compound & space group & case & measured & theory & volume [Å^3/atom] \\
\hline
Al$_{3}$AsSb$_{2}$ & No. 156 & - & - & MS-PBEl & 27.8 \\
HfPt$_{2}$Ga & No. 194 & +0.75% biaxial strain in the (11-20) plane & - & PET-OMAD-S (machine-learned potential) & 16.9 \\
Nb8NiRu3 & C2/m & - & - & SG4 & 16.0 \\
Mg2C3 & Pnnm & -3.6% biaxial strain in the (001) plane & - & r2SCAN+rVV10 & 11.9 \\
anti-NiAs-type niobium mononitride & - & - & volume 10.55 Å³/atom (diffraction) & LDA & 10.3 \\
tetragonal ZnAu2GeS4 & I-4, no. 82 & - & - & r2SCAN & 21.1 \\
NbOIBr$_{2}$ & No. 5 & - & - & SevenNet-l3i5+D3(BJ) (machine-learned potential) & 27.7 \\
SrGe4O9 & C2 & - & SrGe4O9 (P321): volume 12.60 Å³/atom (293 K, diffraction) & HSE06 & 12.6 \\
MoNb2CN2 & I4/mmm & - & - & r2SCAN+D3(BJ)+SOC & 10.6 \\
CaLa$_{2}$AgAl$_{3}$Ge$_{2}$ & No. 38 & - & - & PET-OMat-S (machine-learned potential) & 22.8 \\
ordered BaHf$_{0.5}$Zr$_{0.5}$O$_{3}$ & No. 225 & - & - & PET-OMat-S (machine-learned potential) & 15.0 \\
Nb$_{8}$Hf & No. 139 & - & - & HSE06 & 18.4 \\
Tl2Cu6Se3S & Cm & - & - & r2SCAN & 19.3 \\
CrB-type scandium monosilicide & No. 63 & - & - & HSE06 & 18.0 \\
TiAgNiAl & No. 216 & - & - & MACE-MPA-0 (machine-learned potential) & 14.8 \\
Ga4AlAs5 & I-4 & - & - & PBEsol & 22.7 \\
Nb$_{4}$RuAlC$_{2}$ & No. 187 & - & - & PBEsol & 13.9 \\
ScAgGa & No. 187 & +0.75% uniaxial strain along [1-100] & - & r2SCAN & 18.4 \\
Li3Rh6Si2Ge & Immm & - & - & r2SCAN & 12.1 \\
Zr2AgAl & Pmm2 & - & - & LDA & 18.5 \\
wolframite-type gallium orthotantalate & - & -1.2% biaxial strain in the (001) plane & - & HSE06 & 10.4 \\
ordered Mg$_{0.5}$Cd$_{0.5}$Se & No. 59 & - & - & r2SCAN & 21.8 \\
2H-carborundum & - & -1.5% biaxial strain in the (11-20) plane & unstrained SiC (P63mc): volume 10.34 Å³/atom (diffraction) & PBEsol & 10.1 \\
tetragonal Cu3ScLuLa & I4/mmm, no. 139 & - & - & HSE06 & 20.5 \\